[DFT-r2SCAN] La₃TiBi₂O₉ in Cmmm, #65: density ρ = 7.480 g/cm3, average nearest-neighbour interatomic distance = 2.156 Å, cell length a = 6.497 Å, b lattice parameter = 17.58 Å, c-axis length = 3.990 Å, average distance from the Bi site to its 6 nearest neighbors = 2.258 Å
[DFT-PBEsol] double perovskite Ba₂AgO₆I, at 6 GPa: volume per atom = 14.2 Å³ per atom
[DFT-PBEsol] SnSi₇C₈ in R3m, #160, +2.4% shear strain between [0001] and [1-100] (remark: doubtful): electron band mass = 0.50 m₀
[DFT-PBEsol] MoSi2-type TaNi₂, at 15 GPa: volume per atom = 12.1 Å³ per atom [experiment: TaNi2 (I4/mmm) at ambient pressure: volume 13.11 Å³/atom (diffraction)]